Calculations on AlNbO4 (Cmmm) (+2.4% biaxial strain in the (010) plane) with r2SCAN yield a calculated smallest direct gap of 1.979 eV.
With PBE, we obtain for Sc2RuBiO6 (R3) (remark: doubtful: it includes the strain energy of another functional's geometry) a formation energy of -2.2 eV/atom.
Calculations on monoclinic Si8C7Ge (Pm, No. 6) with LDA (remark: doubtful: it includes the strain energy of another functional's geometry) yield a formation energy of 0.0 eV/atom.
With LDA, we obtain for cubic Mg3AsH3 (Pm-3m, No. 221) (remark: without LO-TO splitting) a highest zone-center phonon of 609 cm-1.
With PBE, we obtain for tetragonal Hg4CI4 (I4/mmm, No. 139) a density of states within about 0.2 eV of the Fermi level of 0.352 states/eV per atom.
With PBE, we obtain for AlB2N3 (Cm) (+1% uniaxial strain along [001]) a lattice constant a of 5.820 Å, a lattice constant b of 2.639 Å, a lattice constant c of 7.126 Å, a density of 2.839 g/cm³, a mean distance to the nearest neighbour of 1.546 Å and a shortest distance from B to its first shell of neighbours of 1.483 Å.
With PBE, we obtain for tetragonal GeBi2Te4 (I-4m2, No. 119) a volume of 34 Å³/atom. When GeBi2Te4 (R-3m) is measured, the volume is 29.61 Å³/atom (diffraction).
With PBEsol, we obtain for hexagonal molybdenum mononitride (P63/mmc, No. 194) a volume of 10 Å³/atom. In experiments on MoN (P63mc), the volume is 10.01 Å³/atom (diffraction).
Calculations on tetragonal ordered Zr0.5Ti0.5O2 (I-4m2, No. 119) (under biaxial strain of +1% in the (001) plane) with PBEsol+D3(BJ)-ATM yield a volume of 13 Å³/atom.
With MACE-MPA-0 (machine-learned potential), we obtain for rhombohedral Ga3Al2P3Bi2 (R3m, No. 160) a lowest optical phonon at the zone centre (negative if imaginary) of 30.26 cm⁻¹.
With PBE, we obtain for monoclinic LaAgSTe (P21/c, No. 14) (under biaxial strain of -1.6% in the (010) plane) a calculated band gap of 0.7 eV.
With PBE, we obtain for tetragonal ordered Ba0.5Ca0.5TiO3 (P4mm, No. 99) a volume of 13 Å³/atom.